Computed values

When zircon-type ScVO4 [I41/amd] (+3% biaxial strain in the (110) plane, other dimensions held) is calculated with r2SCAN, the mean in-plane stress σ∥ (positive = tensile) is 9.789 GPa.
We ran PBEsol on Cu4As6N12O [I-43m] and found that its volume per atom is 12.8 Å³/atom.
When C₂₄H₂₈N₂O₄ [C2/c, No. 15] (3 GPa) is calculated with rVV10, the me* is 1.37 m₀.
We ran EAM (force field) on Ni8 W1 [I4/mmm, No. 139] and found that its incompressibility is 196 GPa.
We ran r2SCAN on MgSiSbAs [I212121] and found that its directional harmonic mean hole mass ⟨1/mh*⟩⁻¹ is 0.214 m₀.
When ordered In₀.₄Ga₀.₆As [Cm, No. 8] is calculated with HSE06, the calculated min. direct gap is 0.831 eV. Experimentally, In0.4Ga0.6As (alloy, F-43m) has a band gap of 0.9 eV (polycrystal, direct, n-type, extrapolated to 0 K, optical absorption).
When K1 Na1 Rb1 Sb1 [P6₃mc, No. 186] is calculated with LC-ωPBE, the calculated min. direct gap is 4.793 eV.
We ran PBEsol on Pb4 Se1 Sn1 Te4 [I4/mmm, No. 139] (remark: without LO-TO splitting) and found that its highest optical phonon frequency at Γ is 136 cm-1.
We ran r2SCAN on As4 N6 O1 [Pnnm, No. 58] (using the P₄N₆O cell parameters) and found that its directional harmonic mean hole mass ⟨1/mh*⟩⁻¹ is 1.811 m₀.
When VCu3 [P63/mmc] is calculated with r2SCAN (remark: not the ground state), the volume per atom is 12.4 Å³/atom.
We ran HSE06 on As1 S1 U1 [I4/mmm, No. 139] and found that its electronic density of states near the Fermi level (within about 0.2 eV) is 0.418 states/eV per atom, its spin polarization around the Fermi energy is 73.08 % and its largest local spin magnetic moment μ_spin is 2.305 Bohr magnetons. Experimentally, As1 S1 U1 (P4/nmm) has an ordered moment of 1.24 μB (for U, 4 K, neutron powder diffraction).
When OsB2 [Pmmn] (on the lattice of FeB2) is calculated with PBEsol, the electronic density of states near the Fermi level (within about 0.2 eV) is 0.263 states/eV per atom.